LaCr2Al20 (Fd-3m): theory against experiment

### Volume
| source | value | notes |
|---|---|---|
| DFT-r2SCAN | 16.38 Å³/atom | calculated |
| measured | 16.74 Å³/atom | 298 K, diffraction |
| measured | 16.75 Å³/atom | 293 K, diffraction |